Within DFT (LDA), Al3BN4 (P3m1) (P = 4 GPa) is found to have an atomic volume of 9.0 Å³/atom.
Within DFT (r2SCAN), Zr2Ge2TeO (P4mm) is found to have a heat of formation of -1.09 eV per atom.
Within SevenNet-0 (machine-learned potential), ScFe3Mn3Sn6 (P6mm) is found to have a stiffness matrix element C44 of 26.01 GPa.
TiAlC2 (P4/mmm) was studied in DFT (PBE), where its heat of formation equals -0.09 eV per atom.
wurtzite BN ((11-20)-plane biaxial strain: -2%) was studied in non-SCC DFTB (tight binding), where its strain energy per atom equals 12.37 meV/atom and its average in-plane normal stress (+ tensile, − compressive) equals -16.41 GPa.
InAg7O4 (P2/m) was studied in PBE+D3(BJ), where its heat of formation equals -0.08 eV per atom.
Within PBE+D3, CdSb (Pbca) ((001)-plane biaxial strain: +1.5%) is found to have a strain energy per atom of 2.800 meV/atom and an average in-plane normal stress (+ tensile, − compressive) of 0.986 GPa.
Ga3AlP2As2 (Amm2) (+1.2% [010] uniaxial strain) was studied in DFT (PBE), where its a equals 3.975 Å, its b-axis lattice constant equals 8.045 Å, its cell parameter along the c axis equals 11.19 Å, its ρ_calc equals 4.158 g/cc, its average nearest-neighbour interatomic distance equals 2.422 Å and its minimum first-shell coordination distance d_min of Al equals 2.397 Å.
Within rev-vdW-DF2, MnMoAs2Cl2 (Cm) is found to have an atomic volume of 19.4 Å³/atom.
Within LDA (VWN)+U, MnZnCl2Br2 (C2/m) is found to have a largest atomic spin magnetic moment of 4.599 μ_B.
Within DFT (r2SCAN), B2 LiCl is found to have an atomic volume of 17.4 Å³/atom. Measurements on LiCl (Fm-3m) find a volume of 17.00 Å³/atom (diffraction).
Within DFT (LDA), Nb (Im-3m) is found to have an incompressibility of 189 GPa. Experimentally, it has a bulk modulus of 168 GPa (bcc, 293 K, adiabatic).
Within PBEsol+D3(BJ), pyrite-type MgTe2 (Pa-3) is found to have a theoretical lowest direct bandgap of 0.902 eV.
Within PBE0, Bi3SbSe6 (R3m) is found to have a theoretical lowest direct bandgap of 0.836 eV.
Within DFT (LDA), Ba2ZnN2 (I4/mmm) (-3% biaxial strain in the (100) plane, other dimensions held) is found to have a lowest zone-center optical phonon frequency (negative if imaginary) of 50.37 1/cm.
Within DFT (r2SCAN), CsLiCoF4 (P4/mmm) (P = 4.5 GPa) is found to have an atomic volume of 14.6 Å³/atom.
Within DFT (PBEsol), LiGa (Fd-3m) is found to have an atomic volume of 14.5 Å³/atom. When LiGa (Fd-3m) is measured, the volume is 14.54 Å³/atom (diffraction).
Ba2Bi2O5 (P21/c) ((001)-plane biaxial strain: +1.2%) was studied in DFT (r2SCAN), where its theoretical lowest direct bandgap equals 2.360 eV.
AgCuMn2As2 (Pm) (+1.5% uniaxial strain along [100]) was studied in DFT (LDA), where its D(E) averaged from about 0.4 eV below to about 0.4 eV above E_F equals 0.426 states/eV per atom and its largest atomic spin magnetic moment equals 3.793 μ_B.
Sr2HfZrO6 (Fm-3m) was studied in DFT (PBE), where its theoretical lowest direct bandgap equals 3.631 eV.
Within DFT (PBE), CdMgTe2 (P3m1) is found to have a theoretical lowest direct bandgap of 1.266 eV.
A sheet of GeSe2 (+3.2% biaxial strain in its plane) was studied in PET-MAD-S 1.6 (machine-learned potential), where its strain energy per atom equals 21.98 meV/atom and its mean in-plane 2D stress (positive = tensile) equals 2.726 N/m.
Ba2ScTaO6 (P4/mmm) was studied in HSE06+D3(BJ)-ATM, where its theoretical electronic band gap equals 2.40 eV. Measurements on Ba2ScTaO6 (Fm-3m) find a band gap of 4.66 eV (powder, diffuse reflectance).
Zn7S4Se3 (R3m) was studied in PET-OMat-S (machine-learned potential), where its G_VRH equals 30.79 GPa, its E_VRH equals 79.32 GPa, its stiffness matrix element C11 equals 105.9 GPa, its stiffness matrix element C12 equals 45.52 GPa, its stiffness matrix element C13 equals 33.79 GPa and its stiffness matrix element C33 equals 123.8 GPa.